Au replacing Fe (AuFe) in Fe$_3$Hf$_2$Pt (P6$_3$/mmc) (1 in 18) was studied in PBEsol (remark: doubtful), where its cell length a equals 4.899 Å, its cell parameter along the c axis equals 8.360 Å, its average nearest-neighbor distance at the 12-coordinate dopant site equals 2.772 Å and its lattice volume change on a per-atom basis equals 1.581 %. AsGa (P4$_2$/mnm) was studied in r2SCAN, where its cell length a equals 6.920 Å, its cell parameter along the c axis equals 4.011 Å, its crystallographic density D$_x$ equals 5.002 g/cm³, its mean nearest-neighbour distance equals 2.438 Å and its mean separation ⟨d⟩ between arsenic and its 4 closest neighbors equals 2.459 Å. When AsGa (F-43m) is measured, the density is 5.32 g/cm³ (semi-insulating). Within r2SCAN, TiNbWAl9 (Cm) is found to have a cell length a of 9.275 Å, a b-axis length of 3.806 Å and a cell parameter along the c axis of 11.40 Å. Within r2SCAN, Ti replacing Cr (TiCr) (site 2 of 2) in Cr$_4$MgS$_8$ (R$\bar{3}$m) (1 in 8) is found to have a cell length a of 6.988 Å, a cell parameter along the c axis of 17.04 Å, an average nearest-neighbor distance at the 6-coordinate dopant site of 2.435 Å and a lattice volume change on a per-atom basis of 0.603 %. Within r2SCAN, As replacing Te (AsTe) (next to 3 Hf) in a sheet of Hf$_2$Se$_2$Te$_4$Ti (1 in 12) is found to have a cell length a of 3.814 Å, a b-axis length of 20.00 Å, a vertical height h between the lowest and highest atoms of 3.676 Å, an average nearest-neighbor distance at the 3-coordinate dopant site of 2.616 Å and a change in the in-plane area per atom of -1.338 %. Within r2SCAN, Zn substituting for Cu in Ti2CoCu (Fm-3m) (1 in 8) is found to have a cell length a of 6.012 Å, an average nearest-neighbor distance at the 8-coordinate dopant site of 2.635 Å and a lattice volume change on a per-atom basis of 0.488 %. Within r2SCAN, CoGeMn$_2$ (F$\bar{4}$3m) is found to have a cell length a of 5.947 Å. When it is measured, a = 5.8 Å (polycrystal, powder XRD). Within PBEsol, BiFO$_3$S (P2$_1$/m) is found to have a cell length a of 4.554 Å, a b-axis length of 7.099 Å, a cell parameter along the c axis of 6.503 Å, a crystallographic density D$_x$ of 4.892 g/cm³, a mean nearest-neighbour distance of 1.768 Å and a β (conventional cell) of 95.86 deg. In replacing Pb (InPb) (next to 6 Se) in Pb$_5$Se$_2$Te$_3$ (C2/m) (1 in 15) was studied in r2SCAN, where its cell length a equals 7.804 Å, its b-axis length equals 4.509 Å, its cell parameter along the c axis equals 18.54 Å, its average nearest-neighbor distance at the 6-coordinate dopant site equals 3.037 Å and its lattice volume change on a per-atom basis equals -0.992 %. Ge replacing In (GeIn) (next to 5 Te) in In$_4$SSe$_2$Te$_3$ (Cm) (1 in 12) was studied in rVV10, where its cell length a equals 7.236 Å, its b-axis length equals 4.104 Å, its cell parameter along the c axis equals 19.87 Å, its average nearest-neighbor distance at the 5-coordinate dopant site equals 2.946 Å and its lattice volume change on a per-atom basis equals -2.333 %. Li substituting for Pd (next to 2 Au and 10 Pd) in Pd7Au (Fm-3m) (1 in 28) was studied in PBEsol, where its cell length a equals 7.793 Å, its average nearest-neighbor distance at the 12-coordinate dopant site equals 2.727 Å and its lattice volume change on a per-atom basis equals -0.508 %. Si replacing As (SiAs) in AsCd$_2$Ge$_2$P$_3$ (C2) (1 in 4) was studied in r2SCAN, where its cell length a equals 12.29 Å, its b-axis length equals 5.821 Å, its cell parameter along the c axis equals 5.811 Å, its average nearest-neighbor distance at the 4-coordinate dopant site equals 2.501 Å and its lattice volume change on a per-atom basis equals -0.157 %.